DFT results

Task: estimate the DFT (PBEsol) result for α-silicon nitride.
Answer: unit-cell parameter a 7.795 angstrom and unit-cell parameter c 5.651 angstrom
Experiment gives Si3N4 (P31c) a = 7.752, c = 5.619 Å.